DFT results

crystal & space group & system & functional & remark & result & measured \\
\hline
MoO2Se & P4/mmm & under 5 GPa pressure & revTPSS & doubtful & mean density of states in a window of roughly ±0.2 eV centred on E_F 0.160 states/eV per atom; avg. Fermi velocity v_F 4.870 10⁵ m/s & - \\
MnTe & P63/mmc & - & WC & doubtful & mean density of states in a window of roughly ±0.2 eV centred on E_F 0.342 states/eV per atom & - \\
AlBSb2 & R3m & - & LDA & - & mean density of states in a window of roughly ±0.2 eV centred on E_F 0.042 states/eV per atom & - \\
RuZrBa2O6 & P4/mmm & lattice fixed to that of Sr2ZrRuO6 & r2SCAN+rVV10 & - & mean density of states in a window of roughly ±0.2 eV centred on E_F 0.184 states/eV per atom; degree of spin polarisation around E_F -87.49 %; highest spin magnetic moment among all atomic sites 1.477 Bohr magnetons & - \\
ordered PtGe0.5Si0.5 & Pmn2_1 & - & vdW-DF & - & mean density of states in a window of roughly ±0.2 eV centred on E_F 0.231 states/eV per atom & - \\
WV2CN2 & Amm2 & biaxially strained by +4.5% in the (001) plane & WC & doubtful & mean density of states in a window of roughly ±0.2 eV centred on E_F 0.107 states/eV per atom & - \\
ReMo3S8 & - & two-dimensional structure, +2% in-plane biaxial strain & r²SCAN & - & mean density of states in a window of roughly ±0.2 eV centred on E_F 0.196 states/eV per atom; E(ε) − E(0) 11.29 meV per atom; mean in-plane 2D stress (positive = tensile) 3.212 N/m & - \\
TiW2Se6 & R-3 & - & r²SCAN & - & mean density of states in a window of roughly ±0.2 eV centred on E_F 0.391 states/eV per atom & - \\
β-brass (CuZn) & Pm-3m & - & GGA-PBEsol & - & mean density of states in a window of roughly ±0.2 eV centred on E_F 0.244 states/eV per atom; avg. Fermi velocity v_F 13.49 10⁵ m/s; second-order elastic constant C12 135.1 GPa; second-order elastic constant C44 100.3 GPa & C12 = 109.7 GPa (single crystal), C44 = 82.4 GPa (bcc, single crystal, ordered) \\
SnTi3 & Cmcm & uniaxial [010] strain of +2% & LAK & - & mean density of states in a window of roughly ±0.2 eV centred on E_F 0.801 states/eV per atom & - \\
InCo2 & P6_3/mmc & under 16 GPa pressure & LAK & - & mean density of states in a window of roughly ±0.2 eV centred on E_F 0.880 states/eV per atom; degree of spin polarisation around E_F -69.40 %; highest spin magnetic moment among all atomic sites 1.947 Bohr magnetons & - \\
AlB3N2P2 & P3m1 & biaxially strained by +2.4% in the (0001) plane & PBE+D3(BJ) & - & mean density of states in a window of roughly ±0.2 eV centred on E_F 0.192 states/eV per atom; avg. in-plane stress (+ = tension) 10.49 GPa & - \\
ordered Si0.5Ge0.5 & I-4m2 & - & PBEsol+SOC & - & mean density of states in a window of roughly ±0.2 eV centred on E_F 0.377 states/eV per atom; avg. Fermi velocity v_F 13.30 10⁵ m/s & - \\
B1 chromium nitride & - & - & GGA-PBEsol & not the ground state & mean density of states in a window of roughly ±0.2 eV centred on E_F 1.198 states/eV per atom; avg. Fermi velocity v_F 2.441 10⁵ m/s; degree of spin polarisation around E_F 58.99 %; modulus of rigidity (Hill average) 94.68 GPa; VRH Young's modulus 244.0 GPa; second-order elastic constant C11 417.8 GPa & Young's modulus = 400 GPa (298 K); CrN (Fm-3m): C11 = 540 GPa (film, X-ray diffraction strain analysis of a polycrystalline coating) \\
Ge2SbGaTe5 & P3m1 & biaxially strained by -1.5% in the (0001) plane & LDA & doubtful & mean density of states in a window of roughly ±0.2 eV centred on E_F 0.329 states/eV per atom; E(ε) − E(0) 3.130 meV per atom & - \\
Ni6PdFe & P4/mmm & biaxially strained by +1.5% in the (001) plane & GGA-PBEsol & doubtful & mean density of states in a window of roughly ±0.2 eV centred on E_F 1.165 states/eV per atom; degree of spin polarisation around E_F -67.31 %; highest spin magnetic moment among all atomic sites 2.788 Bohr magnetons; E(ε) − E(0) 3.537 meV per atom & - \\